According to r²SCAN, NaCu3Re4O12 (space group Im-3, #204) has a volume of 10.4 Å³ per atom.

According to PBEsol, Ni2CuZn2Si (space group P4/mmm, #123) has a bulk modulus of 164 GPa.

At the r²SCAN level, NaAlO2 (space group P41212, #92) shows a formation energy of -2.81 eV per atom. Experiment gives NaAlO2 (Pna21) a formation enthalpy of -2.9468 eV/atom (298 K).

At the r²SCAN+rVV10 level, Mg3CdTe4 (space group P-43m, #215) shows a calculated band gap of 2.41 eV. In experiments on Mg3CdTe4 (alloy, F-43m), the band gap is 2.8 eV (film).

At the r²SCAN level, a (310)-oriented NiCu2Be2 surface (space group P4/mbm, #127) (no spin) shows a work function of 4.90 eV.

According to HSE06, AgF3 (space group P3221, #154) has a calculated least direct gap of 2.03 eV and a calculated band gap with spin-orbit coupling of 1.94 eV.

At the r²SCAN level, Sr16Ca8Ti23TeO72 (space group P1, #1) shows a formation energy of -3.38 eV per atom.

According to HSE06, TlScO2 (space group R-3m) has a magnetic moment of 0.00 μB per atom.

At the r²SCAN+rVV10 level, a (112)-oriented TiCoGa4Al surface (space group P4/mmm, #123) (no spin) shows a surface energy of 1.38 J/m².

According to r²SCAN, the (21-1) surface of LiCr4N5 (space group P-1) has a work function of 4.31 eV.

At the r²SCAN level, Cu3PSe2S2 (space group Pmn21) shows a volume of 18.7 Å³ per atom.

At the r²SCAN level, CuAl3O6 (space group Pna21, #33) shows a bulk modulus of 210 GPa.